First-principles data

Compound & Space group & Case & Theory & Remark & Result & experiment \\
\hline
tetragonal sodium silver niobium sulfide NaAg$_{2}$NbS$_{4}$ & I$\bar{4}$2m & - & RPBE & - & hole effective mass m$_{h}$* harmonically averaged over directions 0.774 m_e & - \\
W4SeS7 & Cm & -3% biaxial strain in the (100) plane & optB88-vdW & doubtful & m$_{e}$* 0.46 m_e & - \\
PtAg2Cu3 & P4mm & - & PBEsol & doubtful: it includes the strain energy of another functional's geometry & E$_{form}$ 0.0 eV atom⁻¹ & - \\
cubic CoFe intermetallic & Pm$\bar{3}$m & - & PBE & - & mean atomic volume 11 Å³/atom & volume = 11.66 Å³/atom (diffraction) \\
InGaSSe & R3m & - & LDA & - & m$_{e}$* 0.11 m_e & - \\
BaCo2AsPO8 & R3 & - & LDA & - & net magnetization 0.5 Bohr magnetons per atom & - \\
orthorhombic MnFe$_{2}$PtCo$_{8}$ intermetallic & Pmm2 & - & PET-OMat-S (machine-learned potential) & without LO-TO splitting & highest Γ-point phonon frequency 275 cm⁻¹ & - \\
cubic iron platinum (FePt) & Pm$\bar{3}$m & - & PBE & not the ground state & mean atomic volume 14 Å³/atom & FePt (P4/mmm): volume = 13.80 Å³/atom (diffraction) \\
WMo3N4 & P-6m2 & -1.5% uniaxial strain along [0001] & PBEsol & - & a-axis length 2.847 Å; c 11.18 Å; density ρ 11.16 g/cm3; mean nearest-neighbor separation 2.137 Å; shortest Mo–neighbor distance in the first coordination shell 2.131 Å; largest Mo–ligand distance in the first coordination shell 2.211 Å & - \\
LaYAu2Bi4 & P4mm & - & PET-OMat-S (machine-learned potential) & - & bulk modulus 56 GPa & - \\
monoclinic GeSi$_{13}$ & Cm & -3% biaxial strain in the (001) plane & Tersoff (force field) & - & mean atomic volume 20 Å³/atom & - \\
tetragonal ordered ZrGa$_{1.5}$Al$_{1.5}$ & P$\bar{4}$m2 & - & PET-OMAD-S (machine-learned potential) & - & bulk modulus 95 GPa & - \\
NbWTa2Se8 & P3m1 & at 6 GPa & PBE+D3(BJ) & - & mean atomic volume 19 Å³/atom & - \\
rhombohedral indium aluminum oxide InAlO$_{3}$ & R3c & - & PBEsol & without LO-TO splitting & highest Γ-point phonon frequency 676 cm⁻¹ & - \\
CsCl-type GaRu & - & - & PBEsol & - & mean atomic volume 13 Å³/atom & volume = 13.64 Å³/atom (diffraction) \\
CuAl2-type NiZr$_{2}$ & - & -1.6% biaxial strain in the (001) plane & EAM (force field) & - & mean atomic volume 18 Å³/atom & unstrained NiZr2 (I4/mcm): volume = 18.32 Å³/atom (diffraction) \\